First-principles data

| compound | space group | functional | volume per atom [Å3/atom] | measured |
|---|---|---|---|---|
| AlSi2Y2 | C2/m, no. 12 | AM05 | 19.8 | AlSi2Y2 (Immm): volume = 20.17 Å³/atom (diffraction) |
| GeLa2Ni3 | R-3m, no. 166 | PBEsol | 16.9 | - |
| Cs2Na2Te4Ti | C222, no. 21 | PBEsol | 41.2 | - |
| AlIrNb6 | Pm-3, no. 200 | AM05 | 16.9 | - |